Crystal & Symmetry & Case & Functional & Remark & Result & measured \\
\hline
Sn$_{2}$BiSbTe$_{5}$ & P1 & 67% unlike-species pairs, P1 ordering & r2SCAN meta-GGA & - & density ρ 6.396 g/cc; mean nearest-neighbour (NN) spacing 2.980 Å; a 7.702 Å; lattice constant b 7.723 Å; c-axis lattice parameter 11.79 Å & - \\
Hf$_{9}$Cd$_{3}$CN$_{2}$ & P-3m1 & - & r2SCAN meta-GGA & - & density ρ 12.43 g/cc; mean nearest-neighbour (NN) spacing 2.410 Å; a 6.301 Å; c-axis lattice parameter 7.707 Å; average of the 2 shortest interatomic distances from the Hf site 2.227 Å & - \\
Hf$_{4}$Fe$_{4}$Cu$_{2}$Rh$_{2}$AlIn$_{3}$ & Fmm2 & - & r2SCAN meta-GGA & not the ground state & density ρ 10.80 g/cc; mean nearest-neighbour (NN) spacing 2.671 Å; a 8.893 Å; lattice constant b 8.920 Å; c-axis lattice parameter 12.73 Å; average of the 14 shortest interatomic distances from the Cu site 2.918 Å & - \\
Au$_{2}$AgSb & P4/mmm & - & r2SCAN meta-GGA & - & density ρ 11.91 g/cc; mean nearest-neighbour (NN) spacing 2.746 Å; a 3.978 Å; c-axis lattice parameter 5.492 Å; average of the 6 shortest interatomic distances from the Ag site 2.791 Å & - \\
CsCl-type RhIn & Pm-3m & (001)-plane biaxial strain: +3% & r2SCAN meta-GGA & - & density ρ 10.68 g/cc; mean nearest-neighbour (NN) spacing 2.804 Å; shortest Rh–X distance (X in the first shell) 2.804 Å; longest Rh bond length in the first coordination shell 2.804 Å; relative change in the (001) interplanar spacing -3.498 % & - \\
Ti2FePtNi4Pd4 & P1 & - & DFT (PBEsol) & - & density ρ 10.69 g/cc; mean nearest-neighbour (NN) spacing 2.562 Å; a 5.291 Å; lattice constant b 5.304 Å; c-axis lattice parameter 6.421 Å; average of the 12 shortest interatomic distances from the Ti site 2.648 Å & - \\
MgBAsO5 & P3121 & - & HSE06 hybrid DFT & - & density ρ 3.823 g/cc; mean nearest-neighbour (NN) spacing 1.616 Å; a 6.402 Å; c-axis lattice parameter 6.977 Å; average of the 10 shortest interatomic distances from the Mg site 2.530 Å & - \\
USn & Pm-3m & - & DFT (PBEsol) & - & density ρ 11.88 g/cc; mean nearest-neighbour (NN) spacing 3.187 Å; a 3.680 Å; d$_{min}$(Sn–any atom) 3.187 Å & - \\
Y$_{2}$AsTe & R-3m & - & r2SCAN meta-GGA & - & density ρ 5.850 g/cc; mean nearest-neighbour (NN) spacing 2.937 Å; a 4.198 Å; c-axis lattice parameter 21.23 Å; average of the 6 shortest interatomic distances from the Y site 3.006 Å & - \\
LaAg$_{2}$Ga$_{2}$ & I4/mmm & - & r2SCAN meta-GGA & - & density ρ 7.800 g/cc; mean nearest-neighbour (NN) spacing 2.714 Å; a 4.486 Å; c-axis lattice parameter 10.45 Å; average of the 5 shortest interatomic distances from the Ga site 2.600 Å & - \\
PtPdSi & F-43m & - & r2SCAN meta-GGA & - & density ρ 11.86 g/cc; mean nearest-neighbour (NN) spacing 2.466 Å; a 5.694 Å; d$_{min}$(Pt–any atom) 2.466 Å & - \\
AgLi$_{2}$AsTe$_{4}$ & I-42m & - & r2SCAN meta-GGA & - & density ρ 4.839 g/cc; mean nearest-neighbour (NN) spacing 2.652 Å; a 6.330 Å; c-axis lattice parameter 12.11 Å; average of the 4 shortest interatomic distances from the Li site 2.695 Å & - \\
2H-TaS2 & P63/mmc & - & r2SCAN+D3(BJ) & - & density ρ 6.934 g/cc; mean nearest-neighbour (NN) spacing 2.467 Å; a 3.321 Å; c-axis lattice parameter 12.29 Å; d$_{min}$(Ta–any atom) 2.467 Å & density 6.86 g/cm³ (hexagonal), a = 3.315 Å (powder X-ray diffraction) \\
PtPd$_{2}$Ga & P4/mmm & - & r2SCAN meta-GGA & - & density ρ 13.41 g/cc; mean nearest-neighbour (NN) spacing 2.743 Å; a 3.879 Å; c-axis lattice parameter 3.930 Å; average of the 12 shortest interatomic distances from the Ga site 2.755 Å & - \\
C$_{2}$H$_{6}$Hg$_{2}$O$_{6}$Te$_{2}$ & C2/c & pressure: 6 GPa & HSE06+D3 & - & density ρ 6.950 g/cc; mean nearest-neighbour (NN) spacing 1.562 Å; average of the 3 shortest interatomic distances from the Te site 1.911 Å & - \\
Pd6AlSb & Amm2 & - & r2SCAN meta-GGA & - & density ρ 10.65 g/cc; mean nearest-neighbour (NN) spacing 2.731 Å; a 7.871 Å; lattice constant b 5.582 Å; c-axis lattice parameter 16.77 Å & - \\
Y6FeO12 & R-3 & - & r2SCAN meta-GGA & - & density ρ 5.213 g/cc; mean nearest-neighbour (NN) spacing 2.080 Å; a 9.647 Å; c-axis lattice parameter 9.264 Å; average of the 6 shortest interatomic distances from the Fe site 1.901 Å & - \\
PdPtAu$_{7}$ & P-31m & - & r2SCAN meta-GGA & - & density ρ 18.28 g/cc; mean nearest-neighbour (NN) spacing 2.858 Å; a 5.006 Å; c-axis lattice parameter 14.06 Å; average of the 12 shortest interatomic distances from the Pt site 2.878 Å & - \\
VZrCN & R3m & - & r2SCAN meta-GGA & - & density ρ 6.555 g/cc; mean nearest-neighbour (NN) spacing 2.162 Å; a 3.119 Å; average of the 6 shortest interatomic distances from the Zr site 2.265 Å & - \\
Ga2SbP & Pmc21 & - & HSE06 hybrid DFT & - & density ρ 4.984 g/cc; mean nearest-neighbour (NN) spacing 2.444 Å; a 4.085 Å; lattice constant b 7.082 Å; c-axis lattice parameter 6.730 Å; average of the 4 shortest interatomic distances from the Sb site 2.626 Å & - \\
ZrTaSnSe6 & Cm & - & r2SCAN+rVV10 & - & density ρ 6.377 g/cc; mean nearest-neighbour (NN) spacing 2.631 Å; a 19.81 Å; lattice constant b 3.690 Å; c-axis lattice parameter 6.159 Å; angle between the a and c axes of the conventional cell 90.56 ° & - \\
MnGeSe$_{3}$ & Cmcm & - & DFT (PBEsol) & - & density ρ 6.032 g/cc; mean nearest-neighbour (NN) spacing 2.546 Å; a 3.422 Å; lattice constant b 11.84 Å; c-axis lattice parameter 9.901 Å; mean radius of the first coordination shell around the selenium site 2.603 Å & - \\
chromium diarsenide (CrAs$_{2}$) & P6$_{3}$/mmc & - & r2SCAN meta-GGA & - & density ρ 6.500 g/cc; mean nearest-neighbour (NN) spacing 2.404 Å; a 3.364 Å; c-axis lattice parameter 10.53 Å; mean radius of the first coordination shell around the arsenic site 2.404 Å & - \\
Mg2PdAl & P4/mmm & - & DFT (PBEsol) & - & density ρ 4.513 g/cc; mean nearest-neighbour (NN) spacing 2.863 Å; a 4.049 Å; c-axis lattice parameter 4.084 Å; average of the 12 shortest interatomic distances from the Mg site 2.872 Å & - \\
CoPdZrSi2 & F222 & F222 order & r2SCAN meta-GGA & - & density ρ 7.164 g/cc; mean nearest-neighbour (NN) spacing 2.398 Å; a 5.390 Å; lattice constant b 9.984 Å; c-axis lattice parameter 16.16 Å & - \\
Mg$_{2}$Mn$_{2}$S$_{3}$Te & R3m & - & HSE06 hybrid DFT & - & density ρ 3.158 g/cc; mean nearest-neighbour (NN) spacing 2.486 Å; a 4.142 Å; c-axis lattice parameter 40.59 Å; average of the 4 shortest interatomic distances from the Mn site 2.487 Å & - \\
Ti$_{2}$Cu$_{7}$ & Fmmm & - & DFT (PBEsol) & - & density ρ 7.997 g/cc; mean nearest-neighbour (NN) spacing 2.396 Å; a 4.553 Å; lattice constant b 8.198 Å; c-axis lattice parameter 12.03 Å; mean radius of the first coordination shell around the copper site 2.594 Å & - \\
β1-Cu$_{3}$Al & Fm-3m & (110)-plane biaxial strain: -0.75% & r2SCAN meta-GGA & - & density ρ 7.546 g/cc; mean nearest-neighbour (NN) spacing 2.486 Å; shortest Al–X distance (X in the first shell) 2.486 Å; longest Al bond length in the first coordination shell 2.506 Å; relative change in the (110) interplanar spacing 0.480 % & - \\
Fe6Al2N & P4/mmm & - & DFT (PBEsol) & - & density ρ 6.964 g/cc; mean nearest-neighbour (NN) spacing 2.146 Å; a 3.714 Å; c-axis lattice parameter 6.966 Å; average of the 12 shortest interatomic distances from the Al site 2.574 Å & - \\
CaRuPb$_{2}$O$_{6}$ & R3 & 43% unlike-species pairs, R3 ordering & r2SCAN meta-GGA & - & density ρ 7.788 g/cc; mean nearest-neighbour (NN) spacing 2.077 Å; a 5.950 Å; c-axis lattice parameter 27.19 Å & - \\
Ti$_{6}$CoNi & P-6m2 & - & r2SCAN meta-GGA & - & density ρ 5.415 g/cc; mean nearest-neighbour (NN) spacing 2.595 Å; a 2.928 Å; c-axis lattice parameter 16.72 Å; average of the 12 shortest interatomic distances from the Ti site 2.840 Å & - \\
LiBa2AgAs2 & P-6m2 & - & DFT (PBEsol) & - & density ρ 5.635 g/cc; mean nearest-neighbour (NN) spacing 2.904 Å; a 4.575 Å; c-axis lattice parameter 8.770 Å; average of the 3 shortest interatomic distances from the Ag site 2.641 Å & - \\